DFT results

Sc2InAlN4 [Cmmm] | DD-r²SCANH | calculated bandgap: 2.00 eV
MnGeAl [P4/nmm], in the unit cell of MnCoAl | PBEsol+SOC | density of states within about 0.2 eV of the Fermi energy: 0.520 states/eV per atom
H3BOF4 [P-1] | PET-OMAD-S+D3(BJ) (machine-learned potential) | mean atomic volume: 9.5 Å³/atom; vs experiment: volume = 9.84 Å³/atom (diffraction)
wurtzite boron monoarsenide [P63mc], pressurized to 8 GPa | r2SCAN (remark: without LO-TO splitting) | highest optical phonon frequency at Γ: 754 1/cm; vs experiment: BAs (zinc blende, F-43m) at ambient pressure: highest zone-centre phonon = 698 cm⁻¹ (single crystal, 294 K, Raman spectroscopy)
SrPtCuZn [R3m] | HSE06 | mean atomic volume: 21.9 Å³/atom
CaOsPtSi2 [I-4m2] | HSE12 | lowest zone-centre optic mode frequency (negative when imaginary): 128.2 1/cm
BaNi2Cd [R-3m] | PET-OMat-S (machine-learned potential) | c44: 11.52 GPa | Poisson's ratio (Hill): 0.344 | polycrystalline longitudinal sound velocity: 3.461 km s⁻¹ | speed of sound (shear waves, polycrystal): 1.688 km s⁻¹ | Debye temperature from elastic constants: 196.9 K
Cd2SiGePAs3 [P1] | PBEsol | lowest zone-centre optic mode frequency (negative when imaginary): 46.67 1/cm
Sr6S5Se [C2/m] | HSE06 | lowest zone-centre optic mode frequency (negative when imaginary): 95.73 1/cm
TiPt2Cu [I4/mmm] | HSE06 (remark: without LO-TO splitting) | highest optical phonon frequency at Γ: 243 1/cm
BaClBr [Pnma] | HSE06 | mean atomic volume: 34.7 Å³/atom
Sr3Zn2O5 [Immm] | r2SCAN | formation energy from the elements: -2.33 eV atom⁻¹